First-principles data

## HfSiO4 (I41/amd)
r2SCAN+U results
rigidity modulus: 114 GPa
Young's modulus E: 296 GPa
experimental value: Young's modulus = 297 GPa (powder, nanoindentation)

## Mn$_4$Fe$_2$Ga$_3$ (C2/m)
r²SCAN results
rigidity modulus: 66 GPa
Young's modulus E: 167 GPa

## scandium oxysulfide (P6$_3$/mmc)
r2SCAN+rVV10 results
rigidity modulus: 77 GPa
Young's modulus E: 198 GPa

## sodium hexafluorostannate (P4$_2$/mnm)
r²SCAN results
rigidity modulus: 18 GPa
Young's modulus E: 46 GPa

## Sr$_3$Ta$_2$O$_7$ (I4/mmm)
r²SCAN results
rigidity modulus: 77 GPa
Young's modulus E: 200 GPa

## Cd5OS4 (I-4m2)
r2SCAN+rVV10 results
rigidity modulus: 15 GPa
Young's modulus E: 42 GPa

## TbNi12B6 (#166)
r²SCAN results
rigidity modulus: 105.9 GPa
Young's modulus E: 273 GPa

## Mg$_2$RuO$_4$ (P4$_1$22)
r²SCAN results
rigidity modulus: 67 GPa
Young's modulus E: 177 GPa